First-principles data

Compound  Symmetry  Method  Mean atomic volume [A^3/atom]  measured
Ca4MgAu  F-43m, #216  r²SCAN  33  -
Pa2MgIr2  P4/mbm, #127  r²SCAN  21  -
CaSiP2  I-42d, #122  r²SCAN  22  -
GeSe  I4/m  r2SCAN+rVV10  28  GeSe (Pnma): volume 22.57 Å³/atom (diffraction)
V3RhAu  I4mm  r²SCAN  14  -
Hf2MnCo3  P63/mmc, #194  r²SCAN  14  -
Mn3O5  P-1, #2  r2SCAN+U  10  -
TiMo8  I4/mmm, #139  r²SCAN  16  -
Ba3CaU2S9  P-3m1, #164  r2SCAN+rVV10  28  -
Y2MgIr  P4/mmm, #123  r²SCAN  24  -
Zr3Zn2Al4  C2/m, #12  r²SCAN  18  -
Pd4CuAg  P4/mmm  r²SCAN  15  -
Sc2Cr4Zn3C3  C2/c, #15  r²SCAN  13  -
FeCoAs6  C2/m  r²SCAN  18  -
Bi2(AsO5)(OH)  Cm, #8  r²SCAN  13  -
CaLaNpO6  P-31c, #163  r²SCAN  16  -
BaCeAuTeSe2  Cmcm, #63  r2SCAN+rVV10  30  -
Mn2Ir5SiB2  P4/mbm, #127  r²SCAN  12  -
ScAg2Bi  P4/mmm, #123  r²SCAN  21  -
Ac2MgVO6  R-3, #148  r2SCAN+U  12  -
Zr2CoCuSn2  P3m1, #156  r²SCAN  19  -
Ra2Cu2VF12  P-1, #2  r2SCAN+U  14  -
ScHf2Ir9  P4/mmm  r²SCAN  15  -
W3Cr2  P4/mmm, #123  r²SCAN  14  -
LiTh2Ir4Si3  P-4m2, #115  r²SCAN  17  -
Y2Ni4SnGe3  P-4m2, #115  r²SCAN  17  -
C19H30I2N5Rh  P1, #1  r2SCAN+rVV10  10  -
MgZrRh  Pnma  r²SCAN  18  -
CoPd2Ag  R3m, #160  r²SCAN  15  -
CsNa3Pa4O12  Im-3, #204  r²SCAN  15  -
CsScUSe5  Cmcm, #63  r2SCAN+rVV10  29  -
C16H8Br2F4N2  P-1  r2SCAN+rVV10  12  volume 12.34 Å³/atom (100 K, diffraction)